Crystal; Space group; System; experimental value; Functional; Remark; Result
L10 PtPd; -; -; -; EAM (force field); -; cell volume per atom 14.7 Å³/atom
alpha-potassium hydrogen difluoride; -; -; volume = 13.68 Å³/atom (diffraction); DFT (PBEsol); -; cell volume per atom 13.3 Å³/atom
Al6Ru2Rh; C2/m; at p = 15 GPa; -; DFT (PBE); -; cell volume per atom 15.4 Å³/atom
MoW2; P-3m1; +0.75% biaxial strain parallel to (0001); -; EAM (force field); -; cell volume per atom 16.0 Å³/atom
Ta2VMoP4; Pm; -1% uniaxial strain along [010]; -; DFT (PBE); -; "a-axis lattice constant 5.805 Å; unit-cell edge length b 3.279 Å; lattice constant c 6.362 Å; ρ 8.674 g/cc; average nearest-neighbor distance 2.450 Å; minimum distance from P to its nearest neighbors 2.415 Å"
Pb4S3Se; R-3m; -1.5% biaxial strain parallel to (0001); -; HSE06 hybrid DFT; doubtful: it includes the strain energy of another functional's geometry; strain energy 8.078 meV atom⁻¹
HgSTe4; Pmmn; at p = 6 GPa; -; SCAN; doubtful; electronic DOS in a window of about ±0.4 eV centered on the Fermi energy 0.423 states/eV per atom
SnGe4S2Se3; R3m; -1% biaxial strain parallel to (10-10); -; DFT-LDA; -; cell volume per atom 21.2 Å³/atom
AlGa3P3As; Cm; (010) in-plane biaxial strain of +3%, no out-of-plane cell relaxation; -; GFN1-xTB (tight binding); -; "strain energy 18.68 meV atom⁻¹; avg. in-plane stress (+ = tension) 4.162 GPa"
CoVGe; P63/mmc; -; -; DFT (PBEsol); without LO-TO splitting; top zone-centre optical mode 303 1/cm
In2Ga2P3As; R3m; +1.5% biaxial strain in the (0001) plane; -; PET-OMat-S+D3(BJ) (machine-learned potential); -; cell volume per atom 24.1 Å³/atom
Mn2CaBaO6; P-6m2; -; -; DFT (PBEsol); not the ground state; magnetization M 0.60 μ_B/atom
NiCoIrSi6; P3m1; -; -; DFT (PBEsol); -; formation energy -0.54 eV/atom
SrGaSn; P63/mmc; -; -; MACE-MPA-0 (machine-learned potential); without LO-TO splitting; top zone-centre optical mode 180 1/cm
Ge9Si; I-4m2; -; -; DFT (PBEsol); -; incompressibility 70 GPa
HfC; R3m; -; HfC (cubic, Fm-3m): density = 12.3 g/cm³ (293 K); DFT (PBEsol); -; "ρ 10.25 g/cc; average nearest-neighbor distance 2.148 Å; a-axis lattice constant 3.602 Å; lattice constant c 90.63 Å; average Hf-site bond length (4 nearest neighbors) 2.161 Å"
Co4HfZrSi4; C2/m; +1% uniaxial strain along [100]; -; DFT (PBEsol); -; "electronic DOS in a window of about ±0.2 eV centered on the Fermi energy 0.514 states/eV per atom; strain energy 1.099 meV atom⁻¹; longitudinal stress in uniaxial tension (+) or compression (−) 2.839 GPa"
BaTe3; P-421m; -; -; r2SCAN meta-GGA; without LO-TO splitting; top zone-centre optical mode 168 1/cm
NbRu3Al2; Cmmm; +1.2% uniaxial strain along [001]; -; MACE-MPA-0 (machine-learned potential); -; "strain energy 2.141 meV atom⁻¹; longitudinal stress in uniaxial tension (+) or compression (−) 3.871 GPa"
wurtzite InP; P63mc; -; "InP (F-43m): density = 4.78 g/cm³ (single crystal, 298 K); InP (P63mc): a = 4.142, c = 6.801 Å (nanostructure, X-ray diffraction)"; DFT (PBE); -; "ρ 4.581 g/cc; average nearest-neighbor distance 2.577 Å; a-axis lattice constant 4.206 Å; lattice constant c 6.900 Å; average P-site bond length (4 nearest neighbors) 2.580 Å"
TiAl (titanium aluminide); Cmmm; in the unit cell of MoAl; -; r2SCAN meta-GGA; doubtful; average electron speed at the Fermi level 3.780 10⁵ m/s
Mo2SSe3; P-6m2; -; -; DFT-LDA; -; CBM effective mass 0.67 m0
CuCoSi2; Pmn21; -; -; PET-OMat-S (machine-learned potential); doubtful: it relaxed to a cell whose proportions differ from the given one's by over 8%; incompressibility 140 GPa
LiAg2; P6/mmm; -; -; PBE+D3(BJ); -; "electronic DOS in a window of about ±0.2 eV centered on the Fermi energy 0.279 states/eV per atom; average electron speed at the Fermi level 11.41 10⁵ m/s"
MoReSe4; P-6m2; -; -; PBE+D3(BJ); -; electronic DOS in a window of about ±0.2 eV centered on the Fermi energy 0.566 states/eV per atom
InBGaAl2P5; R3m; -; -; PET-OMAD-S (machine-learned potential); -; cell volume per atom 19.5 Å³/atom
MoWS2Se2; Pm; -; MoWS2Se2 (alloy, P63/mmc): optical gap = 1.74 eV (nanostructure, UV-Vis absorbance); GW (G0W0@PBE); doubtful; calculated minimum direct band gap 1.799 eV
GaAlCu2Se4; P-3m1; -; -; DFT (PBE); -; cell volume per atom 23.2 Å³/atom
AlBN2; Pmma; -; -; rev-vdW-DF2; -; calculated band gap 2.35 eV
ZnSnP2; P-4m2; -; -; optB88-vdW; -; cell volume per atom 23.6 Å³/atom
CuNi2O4; Fd-3m; -; -; revTPSS; -; maximum site-projected spin moment 0.539 μB
TiSnS4; -; sheet, -1.2% biaxial strain in its plane; -; PW91; -; electron work function 6.35 eV